Computed values

Mo2WNbS8 (space group P-6m2), P = 1 GPa by r2SCAN+rVV10+SOC => volume per atom 18 Å^3/atom
CdI2-type stannic selenide by PBE+D3(BJ) => volume per atom 26 Å^3/atom [expt.: volume = 25.64 Å³/atom (diffraction)]
In3AuNi2 (space group Cccm), P = 5 GPa by PBE => volume per atom 19 Å^3/atom
P2Se3 (diphosphorus triselenide) (space group P2_1/c), +1.2% [100] uniaxial strain by PBE+D3(BJ) => volume per atom 25 Å^3/atom
ZnMg2S2Se (space group Cm) by PET-MAD-S 1.6 (machine-learned potential) => volume per atom 23 Å^3/atom
Ga4Sb3As (space group P-43m) by PBEsol => volume per atom 27 Å^3/atom
Pb8ZnPd (space group C222), under biaxial strain of +2.4% in the (010) plane by PBEsol => volume per atom 28 Å^3/atom
Nd2MnO4 (space group Fmmm) by MACE-MPA-0 (machine-learned potential) (remark: doubtful: it relaxed to a cell whose proportions differ from the given one's by over 8%) => volume per atom 14 Å^3/atom
VO2 (space group Pnma) by PBEsol => volume per atom 16 Å^3/atom [expt.: VO2 (P21/c): volume = 9.79 Å³/atom (diffraction)]
Cd2STe (space group P3m1), P3m1 order with 12% unlike pairs by PBEsol => volume per atom 29 Å^3/atom
PdNiZn2 (space group P4/mmm), +1.6% uniaxial strain along [110] by PBE => volume per atom 13 Å^3/atom
CoNi2Fe2 (space group R3m) by PET-OMat-S (machine-learned potential) => volume per atom 11 Å^3/atom